Q: What does PBEsol give for BeLi$_2$Si (R-3m)?
A: The computed electronic band gap is 0.00 eV.

Task: estimate the HSE06 result for WZ InP.
Answer: volume per atom 25.7 Å3/atom
In the lab, InP (F-43m) shows a volume of 25.27 Å³/atom (diffraction).

Q: What does r2SCAN give for RhPtAlSi (P21)?
A: The density ρ is 10.72 g/cc, the energy above the convex hull of competing phases is 68 meV per atom, the E$_{coh}$ is 5.76 eV/atom and the D(E$_F$) is 0.12 per eV per atom.

Q: What does r2SCAN give for Mo3B4 (Immm)?
A: The spin polarization of the current (negative for minority spin) is 0.0 %, the smallest unscreened plasma frequency for any polarisation direction is 5.02 eV, the max. eigenvalue of the ω$_p$ tensor is 6.65 eV, the average ρλ product is 8.3 10⁻¹⁶ Ω m², the ρ × λ (best axis) is 7.0 10⁻¹⁶ Ω m² and the ρλ along the worst axis is 11.0 10⁻¹⁶ Ω m².

Task: estimate the r2SCAN result for Al2GeI8 (C2/m).
Answer: m$_e$* 0.78 m₀

Task: estimate the r2SCAN result for Ir$_3$Zr$_5$S (P6$_3$/mcm).
Answer: density ρ 10.65 g/cc, energy above the convex hull of competing phases 60 meV per atom, E$_{coh}$ 6.91 eV/atom and D(E$_F$) 0.54 per eV per atom

Q: What does HSE06 give for NaI$_3$Br$_3$ (P-1)?
A: The computed direct gap E$_g$^dir is 1.93 eV.

Q: What does r2SCAN give for Ga$_3$Mo (I4/mmm)?
A: The volume per atom is 15.1 Å3/atom.

Task: estimate the r2SCAN result for RhAuO$_2$ (P6$_3$/mmc).
Answer: density ρ 10.85 g/cc, energy above the convex hull of competing phases 58 meV per atom and E$_{coh}$ 4.30 eV/atom

Q: What does r2SCAN+rVV10 give for Cs$_2$Ge$_2$Br$_3$Cl$_3$ (P1)?
A: The E$_{form}$ is -1.38 eV/atom.

Q: What does HSE06 give for ZrOSe (P2$_1$3)?
A: The computed electronic band gap is 2.95 eV.

Q: What does r2SCAN give for AgLa$_2$SeBr$_5$ (Pm)?
A: The volume per atom is 28.3 Å3/atom.